[HSE06+BSE] Mg3ZnO4 (Cmmm): refractive index at 589 nm with excitons = 1.897
[HSE06+BSE] Ba3BrCl5 (Amm2): refractive index at 589 nm with excitons = 1.966
[G0W0+BSE] KLiO (Cmce), +2.25% shear strain between [100] and [010]: refractive index at 589 nm with excitons = 1.834
[HSE06+BSE] zincblende MgTe, -1.2% axial strain in the [110] direction: refractive index at 589 nm with excitons = 2.754
[HSE06+BSE] ZnAl2O4 spinel (Fd-3m), -1.5% biaxial strain in the (001) plane: refractive index at 589 nm with excitons = 1.828; vs measured: unstrained ZnAl2O4 (spinel, Fd-3m): refractive index 1.782 (at 589 nm)
[HSE06+BSE] MgGa2O4 (R3m): refractive index at 589 nm with excitons = 1.938; vs measured: MgGa2O4 (spinel, Fd-3m): refractive index 1.869 (single crystal, at 800 nm, ellipsometry)
[HSE06+BSE] chalcopyrite-type CuPN2, -2.4% axial strain in the [001] direction: refractive index at 589 nm with excitons = 2.427
[HSE06+BSE] zinc-blende GaN (F-43m), +1.2% shear deformation between [110] and [001]: refractive index at 589 nm with excitons = 2.552; vs measured: unstrained GaN (zincblende, F-43m): refractive index 2.5 (at 413 nm)
[HSE06+BSE] BeZnS2 (Pmc21): refractive index at 589 nm with excitons = 2.552
[G0W0+BSE] Li2H4O2BrI (Pmm2), -1% uniaxial strain along [001]: refractive index at 589 nm with excitons = 1.814
[HSE06+BSE] β-SiC, biaxially strained by +0.5% in the (111) plane: refractive index at 589 nm with excitons = 2.761; vs measured: unstrained SiC (β, F-43m): refractive index 2.6264 (at 691 nm)
[HSE06+BSE] SrGa2SiN4 (I-42m), in the CaGa2SiN4 lattice: refractive index at 589 nm with excitons = 2.433
[HSE06+BSE] YGaO3 (R3c): refractive index at 589 nm with excitons = 2.138
[HSE06+BSE] ordered In0.5GaAl0.5O3 (R-3), biaxially strained by +1.5% in the (0001) plane: refractive index at 589 nm with excitons = 2.015
[HSE06+BSE] ordered Ga0.5Al0.5P (R3m), P = 3 GPa: refractive index at 589 nm with excitons = 3.324
[HSE06+BSE] CaAlPO (P63mc), in the CaAlAsO lattice: refractive index at 589 nm with excitons = 2.645
[HSE06+BSE] K2LaYO4 (P2/m), +3.38% shear deformation between [010] and [001]: refractive index at 589 nm with excitons = 1.994
[HSE06+BSE] AuAlSe2 (P42/m): refractive index at 589 nm with excitons = 2.549
[HSE06+BSE] ordered Sc0.25Al0.75N (Amm2), -0.8% axial strain in the [010] direction: refractive index at 589 nm with excitons = 2.393
[HSE06+BSE] CN (Pnnm): refractive index at 589 nm with excitons = 2.277; vs measured: CN (Pbca): refractive index 1.462 (film, at 670 nm, 100 K, two-laser interferometry)
[HSE06+BSE] TiGeO4 (Pmn21): refractive index at 589 nm with excitons = 2.344
[G0W0+BSE] AlGeO3 (P-31m), P = 2.5 GPa: refractive index at 589 nm with excitons = 1.811
[HSE06+BSE] YAlO3 (Pnma), +2.4% uniaxial strain along [100]: refractive index at 589 nm with excitons = 2.028; vs measured: unstrained YAlO3 (orthorhombic, Pnma): refractive index 1.938 (single crystal, at 589 nm, birefringent)
[HSE06+BSE] BaSnO3 (Cmmm), on the lattice of BaTiO3: refractive index at 589 nm with excitons = 2.087; vs measured: unstrained BaSnO3 (cubic perovskite, Pm-3m): refractive index 2.09 (single crystal, at 600 nm)
[G0W0+BSE] Mg3S2Se (Immm): refractive index at 589 nm with excitons = 2.439
[HSE06+BSE] Mg2SiO4 (P-3m1), +3.6% strain along [11-20], no Poisson relaxation: refractive index at 589 nm with excitons = 1.753; vs measured: unstrained Mg2SiO4 (forsterite): refractive index 1.67 (at 589 nm, single value for birefringent crystal)
[HSE06+BSE] MgS (P4/nmm): refractive index at 589 nm with excitons = 2.355; vs measured: MgS (halite structure, Fm-3m): refractive index 2.27 (at 589 nm)
[HSE06+BSE] Ba2SeH2 (I4/mmm): refractive index at 589 nm with excitons = 2.503
[HSE06+BSE] ordered Al0.5Ga0.5AsO4 (I-4m2): refractive index at 589 nm with excitons = 1.954
[HSE06+BSE] KIO3 (Pmn21): refractive index at 589 nm with excitons = 2.084; vs measured: KIO3 (monoclinic): refractive index 1.832 (single crystal, at 589 nm, greatest principal value)
[HSE06+BSE] Ga2Ge2O7 (C2/m): refractive index at 589 nm with excitons = 1.971
[HSE06+BSE] AlBN2 (P-4m2), +0.75% shear deformation between [100] and [001]: refractive index at 589 nm with excitons = 2.219